* hexagonal-diamond germanium (space group P6₃/mmc, no. 194), -2% uniaxial deformation along [1-100]: MACE-MPA-0 (machine-learned potential) cell volume per atom 23.3 Å³/atom; vs experimental value: unstrained Ge (Fd-3m): volume 22.64 Å³/atom (298 K, diffraction)
* In₂AlN₃ (indium aluminum nitride) (space group P3m1, no. 156), -1.5% uniaxial deformation along [0001]: SevenNet-0+D3(BJ) (machine-learned potential) cell volume per atom 13.8 Å³/atom
* indium orthotantalate (space group Cmmm, no. 65), +1% uniaxial deformation along [100]: PET-OMat-S (machine-learned potential) cell volume per atom 12.9 Å³/atom; vs experimental value: unstrained InTaO4 (P2/c): volume 11.98 Å³/atom (diffraction)
* GaBP2 (space group P-4m2), +1% uniaxial strain along [001]: r2SCAN cell volume per atom 15.7 Å³/atom
* ordered CsCl₀.₂I₀.₈ (space group Immm, no. 71): PET-MAD-S 1.6 (machine-learned potential) cell volume per atom 54.9 Å³/atom
* Pt2Mo-type Ni₂V (space group Immm, no. 71), -0.8% isotropic strain within the (001) plane: r2SCAN cell volume per atom 11.0 Å³/atom; vs experimental value: unstrained Ni2V (Immm): volume 11.57 Å³/atom (diffraction)
* Be4ZrTi (space group Immm), -0.5% biaxial strain in the (001) plane: r2SCAN cell volume per atom 12.4 Å³/atom
* Sr₂Au intermetallic (space group Fm-3m, no. 225): OFR2 cell volume per atom 36.0 Å³/atom
* TaIrSi (tantalum iridium silicide) (space group F-43m, no. 216): LDA cell volume per atom 16.9 Å³/atom; vs experimental value: TaIrSi (Pnma): volume 14.64 Å³/atom (diffraction)
* cubic calcium ferrate(IV): MS-B86bl cell volume per atom 10.8 Å³/atom
* BiTeF (space group P3m1): r2SCAN+D3(BJ)-ATM+SOC cell volume per atom 25.2 Å³/atom
* ScGaAl2N4 (space group Pm), at 16 GPa: r2SCAN cell volume per atom 10.7 Å³/atom
* HfTiMoPd intermetallic (space group P4mm, no. 99): r2SCAN cell volume per atom 16.9 Å³/atom
* AgCu₆In intermetallic (space group P-6m2, no. 187): r2SCAN cell volume per atom 13.4 Å³/atom
* Ga₂Na₂S₃Se (space group P3m1, no. 156), under 3 GPa pressure: HSE06+D3(BJ) cell volume per atom 21.2 Å³/atom
* Ga₂GeO₅ (space group Cmcm, no. 63): MACE-MPA-0 (machine-learned potential) cell volume per atom 11.1 Å³/atom
* HfMoB₄ (hafnium molybdenum boride) (space group P6/mmm, no. 191): PBEsol cell volume per atom 9.1 Å³/atom
* C₂GeSc₆Si (space group Fm-3m, no. 225), -1.6% isotropic strain within the (001) plane: r2SCAN cell volume per atom 16.9 Å³/atom
* Na3InP2 (space group Ibam): r2SCAN+D4+SOC cell volume per atom 24.2 Å³/atom; vs experimental value: Na3InP2 (P21/c): volume 22.15 Å³/atom (diffraction)
* Pt₂IrGe (platinum iridium germanide) (space group Fmmm, no. 69): LDA cell volume per atom 14.5 Å³/atom
* KNa₂BiBr₆ (potassium sodium bismuth bromide) (space group R3, no. 146), -0.8% isotropic strain within the (0001) plane: MACE-MPA-0 (machine-learned potential) cell volume per atom 35.3 Å³/atom
* InGa3BAs5 (space group R3m): HSE03 cell volume per atom 22.2 Å³/atom
* Hg3S2Se (space group Pmn21): PET-OMAD-S (machine-learned potential) cell volume per atom 26.4 Å³/atom
* AgOSeY (space group R-3m, no. 166): AM05 cell volume per atom 18.1 Å³/atom